{"formula": "USiS", "sg": "P4/nmm, No. 129", "case": "(001)-plane biaxial strain: +0.8%", "expt.": "unstrained USiS (P4/nmm): volume = 19.59 Å³/atom (diffraction)", "xc": "PET-OMat-S (machine-learned potential)", "volume [Å³ per atom]": 19.0}
{"formula": "YGa3", "sg": "Pm-3m, No. 221", "xc": "r2SCAN", "electronic density of states near the Fermi level (within about 0.2 eV) [states/eV per atom]": 0.389, "mean Fermi speed [10⁵ m/s]": 7.993}
{"formula": "YScN2", "sg": "C2, No. 5", "case": "(010)-plane biaxial strain: -1%", "xc": "PBEsol", "theoretical VBM–CBM gap [eV]": 0.00}
{"formula": "Mn3Sn", "sg": "Pm-3m, No. 221", "xc": "r2SCAN", "remark": "not the ground state", "net magnetic moment μ [μB/atom]": 2.82}
{"formula": "LaMnNP", "sg": "P4/nmm, No. 129", "xc": "LDA", "remark": "doubtful", "enthalpy of formation [eV/atom]": -1.33}
{"formula": "Sc2Se3", "sg": "Fddd, No. 70", "case": "(001)-plane biaxial strain: +1%", "expt.": "unstrained Sc2Se3 (Fddd): band gap = 2.13 eV", "xc": "HSE06", "theoretical smallest direct gap [eV]": 1.505, "total energy per atom referenced to zero strain [meV/atom]": 1.476, "mean in-plane stress σ_∥ (positive = tensile) [GPa]": 1.038}
{"formula": "SnV4CGe4", "sg": "I-4m2, No. 119", "xc": "r2SCAN", "volume [Å³ per atom]": 20.5}
{"formula": "Heusler FeCo2In", "xc": "BEEF-vdW", "elastic Debye temperature θ_D [K]": 369.2}
{"formula": "Ag7Cu", "sg": "P4/mmm, No. 123", "case": "(110)-plane biaxial strain: -2%", "xc": "MACE-MPA-0 (machine-learned potential)", "volume [Å³ per atom]": 17.1}
{"formula": "Ag4SnSiS2Te4", "sg": "Cm", "case": "+3.6% uniaxial strain along [010], other dimensions held", "xc": "HSE06", "theoretical VBM–CBM gap [eV]": 0.81}
{"formula": "CaAgAsS4", "sg": "C2, No. 5", "xc": "PET-MAD-S 1.6 (machine-learned potential)", "remark": "doubtful: the cells may differ in a second way, such as a distortion that only some of them made, so their differences needn't come from the stated change", "energy difference ΔE with respect to the I-4 arrangement having 100% dissimilar-atom pairs [meV/atom]": -30.88}
{"formula": "Mg4Ge3Se5Te2", "sg": "R3m", "case": "-3% biaxial strain in the (0001) plane, other dimensions held", "xc": "HSE06", "theoretical VBM–CBM gap [eV]": 0.75}